Calculated properties

monoclinic LuCd₄O₁₀B₃ in Cm, monoclinic | r²SCANh | cell length a: 7.901 Å | unit-cell parameter b: 15.684 Å | unit cell dimension c: 3.438 Å | lattice angle β: 99.75 deg
B2 CoAl in Pm-3m | PBE0 | formation energy: -0.53 eV atom⁻¹; vs measured: formation enthalpy = -0.56 eV/atom (thermochemical measurement)
CsErZnSe3 in Cmcm | PBE0 | cell volume per atom: 30.4 Å^3/atom; vs measured: volume = 29.45 Å³/atom (153 K, diffraction)
orthorhombic RhLaO₃ in Pnma, orthorhombic | PBE0 | cell length a: 5.709 Å | unit-cell parameter b: 7.873 Å | unit cell dimension c: 5.503 Å; vs measured: a = 5.7, b = 7.897, c = 5.524 Å (294 K, diffraction, on the paper's own axes)
cubic Os₄LaSb₁₂ in Im3̄, cubic | GGA-PBEsol | cell volume per atom: 23.7 Å^3/atom
monoclinic Ga₂BaGe₂O₈ in P2₁/c, monoclinic | r²SCANh | cell volume per atom: 15.7 Å^3/atom; vs measured: volume = 15.61 Å³/atom (diffraction)
grossular garnet Al₂Ca₃Si₃O₁₂ | revPBE | effective isotropic shear modulus μ: 92.3 GPa | tensile modulus (isotropic): 228 GPa | isotropic transverse contraction ratio: 0.235 | elastic stiffness c11: 271 GPa | elastic stiffness c12: 79.7 GPa | elastic stiffness c13: 79.7 GPa; vs measured: shear modulus = 106.9 GPa (grossular garnet, 300 K), Poisson's ratio = 0.234 (295 K, Voigt-Reuss-Hill average of measured elastic constants), C11 = 322 GPa (295 K, Brillouin scattering), C12 = 92.2 GPa (grossular garnet, single crystal, 300 K)
smithsonite (ZnCO₃) in R3̄c, rhombohedral | r²SCAN0 | bulk elastic modulus: 142 GPa; vs measured: bulk modulus = 124 GPa
orthorhombic Cr₇C₃ | BLYP | cell length a: 4.596 Å | unit-cell parameter b: 6.921 Å | unit cell dimension c: 12.253 Å; vs measured: a = 4.526, b = 7.01, c = 12.142 Å (diffraction, on the paper's own axes)
BaV2O6·H2O in P212121 | revPBE (remark: it relaxed far from the starting structure) | formation energy: -2.15 eV atom⁻¹
K4Si23 in Pm-3n | PBE+D3 | formation energy: -0.06 eV atom⁻¹
K2EuGeSe5 in P21/c | optB86b-vdW | cell length a: 11.813 Å | unit-cell parameter b: 9.904 Å | unit cell dimension c: 8.763 Å | lattice angle β: 89.74 deg
MnP-type NiSi in Pnma, orthorhombic | BEEF-vdW | formation energy: -0.45 eV atom⁻¹; vs measured: formation enthalpy = -20.6 kcal/mol (298 K)
tetragonal AuCsBr₃ perovskite, r2SCAN+rVV10 optimized structure | LAK | calculated direct band gap: 0.51 eV; vs measured: band gap = 1.6 eV (optical measurement)
L12 Rh₃Th | optB88-vdW | magnetic moment: 0.00 μ_B/atom
L12 PdCu3 in Pm-3m, on the r2SCAN structure | RPA | atomization energy per atom: 3.47 eV atom⁻¹